First-principles data

| Compound | Symmetry | Case | Functional | Calculated minimum vertical band gap [eV] | measured |
|---|---|---|---|---|---|
| β-trisilicon tetranitride | - | under an applied pressure of 20 GPa | HSE06@PBE | 6.297 | Si3N4 (cubic spinel, Fd-3m) at ambient pressure: band gap 4.8 eV (powder, soft X-ray absorption and emission spectroscopy) |
| ordered MoS$_{1.5}$Se$_{0.5}$ | - | sheet, in-plane ε$_{xx}$ = ε$_{yy}$ = +1% | SCAN | 1.613 | - |
| MgLa$_{2}$O$_{4}$ | I4/mmm, tetragonal | - | r2SCAN+rVV10 | 2.938 | - |
| PbB$_{2}$SiO$_{6}$ | R$\bar{3}$, rhombohedral | - | r2SCAN meta-GGA | 5.132 | - |